Calculated properties

[r²SCAN] Hf5Zr5Pt6 (Amm2), +0.5% biaxial strain in the (001) plane: atomic volume = 19.6 A^3/atom
[LDA] TiO2-II, under uniaxial strain of -1% in the [001] direction: atomic volume = 9.9 A^3/atom; vs lab value: unstrained TiO2 (P42/mnm): volume 10.39 Å³/atom (diffraction)
[PBEsol] Ag2TaNbO6 (R3, #146): atomic volume = 12.0 A^3/atom
[MACE-MPA-0 (machine-learned potential)] PbZnZr2O6 (P4/mmm, #123): atomic volume = 14.5 A^3/atom
[PBEsol] CaCdF4 (P4/mmm), +1.6% biaxial strain in the (100) plane: atomic volume = 13.4 A^3/atom
[AM05] alpha-quartz SiO2, under uniaxial strain of -1% in the [0001] direction: atomic volume = 12.3 A^3/atom; vs lab value: unstrained SiO2 (P3221): volume 12.55 Å³/atom (diffraction)
[LDA] Ru2N (R-3m, #166): atomic volume = 10.6 A^3/atom
[r²SCAN] TaNbAsP (Imm2, #44), (001) in-plane biaxial strain of -1.5%: atomic volume = 16.4 A^3/atom